When InSe [Pnnm] is calculated with DFT-LDA (remark: doubtful: it relaxed to a cell whose proportions differ from the given one's by over 8%), the cell volume per atom is 25 Å³ per atom.
When K4SiGeP4 [I222] (-2% uniaxial strain along [001]) is calculated with PET-MAD-S 1.6+D3(BJ) (machine-learned potential), the energy difference ΔE with respect to the unstrained lattice is 1.627 meV atom⁻¹ and the σ_uniaxial (tensile > 0) is -1.000 GPa.
We ran r2SCAN meta-GGA on BiLaNa2Te2S2 [P2/m] and found that its cell volume per atom is 30 Å³ per atom.
When Cs4TeSeS4 [Cm] is calculated with DFT (PBEsol), the heat of formation is -0.9 eV per atom.
When Ga3AlP2As2 [Pmm2] is calculated with DFT (PBEsol) (remark: doubtful), the static k value is 13.
We ran HSE06 hybrid DFT on Ca6Se3O2 [C2/m] (+0.5% biaxial strain in the (001) plane) and found that its calculated direct gap E_g,dir is 1.090 eV.
When K3La2YTe6 [C2/m] is calculated with PET-OMAD-S (machine-learned potential), the v_t (polycrystal) is 1.632 km/s and the Debye temperature from elastic constants is 163.2 K.
We ran r2SCAN meta-GGA on RhIrMo2 [P4/mmm] (+2.4% biaxial strain in the (001) plane) and found that its near-Fermi-level density of states (DOS, window half-width ≈ 0.2 eV) is 0.492 states/eV per atom, its mean Fermi speed is 7.099 10⁵ m/s, its energy difference ΔE with respect to the unstrained lattice is 27.20 meV atom⁻¹ and its mean in-plane stress σ_∥ (positive = tensile) is 12.33 GPa.
We ran r2SCAN meta-GGA on Sc2CaB2O7 [R32] (at 2 GPa) and found that its calculated VBM–CBM gap is 5.1 eV.
When BaAl2S4 [I422] is calculated with PET-OMAD-S (machine-learned potential) (remark: without LO-TO splitting), the highest optical phonon frequency at Γ is 497 cm^-1.
We ran DFT (PBEsol) on FeScO3 [Amm2] (on the lattice of TiFeO3) and found that its min. optical phonon freq. at Γ (imag. as negative) is 142.7 cm^-1.
We ran HSE06 hybrid DFT on InAgPtMg [F-43m] (on the lattice of MgPtCuIn) and found that its near-Fermi-level density of states (DOS, window half-width ≈ 0.2 eV) is 0.236 states/eV per atom and its mean Fermi speed is 14.02 10⁵ m/s.
When BaLaPt4 [F-43m] is calculated with DFT (PBEsol), the heat of formation is -0.9 eV per atom.
When Mo3NbTaAg [Cmm2] is calculated with HSE03, the cell volume per atom is 16 Å³ per atom.
When orthorhombic perovskite InYO3 (at 1.5 GPa) is calculated with r2SCAN meta-GGA, the cell volume per atom is 13 Å³ per atom. When InYO3 (P63cm) at ambient pressure is measured, the volume is 13.86 Å³/atom (diffraction).
We ran DFT (PBEsol) on dolomite-type MgSrC2O6 (+2% biaxial strain in the (0001) plane, other dimensions held) and found that its calculated VBM–CBM gap is 4.9 eV.